Q: What does DFT (r2SCAN) give for CrTiSi2C4 (P3m1)?
A: The magnetic moment is 0.2 μB per atom.

Q: What does DFT (PBEsol) give for cubic MgLaYAl (F-43m, No. 216)?
A: The K_0 is 51 GPa.

Q: What does DFT (PBEsol) give for cubic TiPd7 (Fm-3m, No. 225) (biaxial ε_∥ = +3%, (001) plane)?
A: The V/N is 15 A^3/atom.

Task: estimate the DFT (PBEsol) result for tetragonal Ti2ZnSn (P4/mmm, No. 123).
Answer: mean ρ_0 × λ over crystal directions 11.44 10⁻¹⁶ Ω m², ab-plane ρ × λ 9.615 10⁻¹⁶ Ω m², ρ × λ parallel to the c axis 18.43 10⁻¹⁶ Ω m², Poisson's ratio (Voigt–Reuss–Hill average) 0.331, polycrystalline longitudinal elastic wave velocity v_l 4.968 km s⁻¹ and transverse wave speed c_T in a polycrystalline solid 2.497 km s⁻¹

Task: estimate the DFT (r2SCAN) result for rhombohedral K3Ag3Sb2 (R-3m, No. 166).
Answer: V/N 31 A^3/atom

Task: estimate the hybrid DFT (HSE06) result for Y3IrCu2Al3 (P-62m).
Answer: DOS near E_F (about ±0.2 eV) 0.685 states/eV per atom

Q: What does PET-MAD-S 1.6 (machine-learned potential) give for tetragonal K2NaLiTe2 (P-4m2, No. 115)?
A: The elastic stiffness coefficient c44 is 10.27 GPa, the Poisson's ratio (Voigt–Reuss–Hill average) is 0.261, the polycrystalline longitudinal elastic wave velocity v_l is 3.357 km s⁻¹, the transverse wave speed c_T in a polycrystalline solid is 1.908 km s⁻¹ and the Debye temperature derived from elastic moduli is 198.3 K.

Q: What does rev-vdW-DF2 give for tetragonal Y5Co4Cu (P4/mmm, No. 123) (at the lattice parameters of Sc5Co4Cu) (remark: doubtful)?
A: The DOS near E_F (about ±0.2 eV) is 0.575 states/eV per atom.

Q: What does hybrid DFT (HSE06) give for Sc2TeS (R3m) (+1% biaxial strain in the (11-20) plane)?
A: The V/N is 21 A^3/atom.

Q: What does DFT (r2SCAN) give for monoclinic ZrPt2Ge3 (Pm, No. 6)?
A: The ρ_calc is 10.06 g/cm3, the mean NN distance is 2.496 angstrom, the b is 4.103 angstrom and the average nearest-neighbor distance at the 7-coordinate Zr site is 2.888 angstrom.

Task: estimate the hybrid DFT (HSE06) result for NbZn (P21/m) (on the lattice of MoZn) (remark: doubtful).
Answer: Fermi-surface average of v_F 4.054 10⁵ m/s

Q: What does DFT (r2SCAN) give for tetragonal Cs4RbCuO2Te (P4/mmm, No. 123)?
A: The ρ_calc is 4.216 g/cm3, the mean NN distance is 2.683 angstrom, the unit cell dimension a is 5.982 angstrom, the c lattice constant is 9.247 angstrom and the average nearest-neighbor distance at the 12-coordinate Te site is 4.021 angstrom.

Task: estimate the TPSSh result for Ga2AlAsS3 (Cm).
Answer: calculated lowest direct band-gap energy E_dir 1.762 eV

Task: estimate the DFT (r2SCAN) result for Ni2In-type barium difluoride.
Answer: total energy relative to the CaF₂-type structure 95.45 meV/atom

Q: What does hybrid DFT (HSE06) give for tetragonal Ca2Zn2OSe2F2 (I4/mmm, No. 139)?
A: The calculated band-gap energy is 3.7 eV.

Task: estimate the PET-OMat-S (machine-learned potential) result for orthorhombic Ti2LiAl3 (Cmmm, No. 65).
Answer: K_0 86 GPa

Task: estimate the DFT (r2SCAN) result for trigonal In4P2NSb (P3m1, No. 156).
Answer: ΔH_f -0.1 eV per atom

Experiment gives CaMnSi2O6 (C2/c) a volume of 11.48 Å³/atom (diffraction).
Q: What does rigid-ion Morse (force field) give for CaMnSi2O6 (R-3)?
A: The V/N is 12 A^3/atom.

Q: What does r2SCAN+rVV10 give for trigonal InGeO3 (P-31m, No. 162)?
A: The V/N is 15 A^3/atom.

Task: estimate the DD-RSH-CAM result for La2O2Se (I4/mmm) (-1% biaxial strain in the (001) plane).
Answer: calculated lowest direct band-gap energy E_dir 3.966 eV

Q: What does DFT (r2SCAN) give for orthorhombic Mg3TaN3 (Cmcm, No. 63) (biaxial ε_∥ = -1%, (100) plane)?
A: The V/N is 13 A^3/atom.

Task: estimate the r2SCANh result for orthorhombic RbKPdBr4 (Pmmm, No. 47).
Answer: calculated band-gap energy 2.3 eV

Q: What does HSE06+D3(BJ) give for rhombohedral RaAlInBr6 (R3, No. 146)?
A: The conduction-band effective mass is 1.05 mₑ.

Task: estimate the DFT (r2SCAN) result for tetragonal Cu2ZnHfSe4 (I-42m, No. 121).
Answer: V/N 23 A^3/atom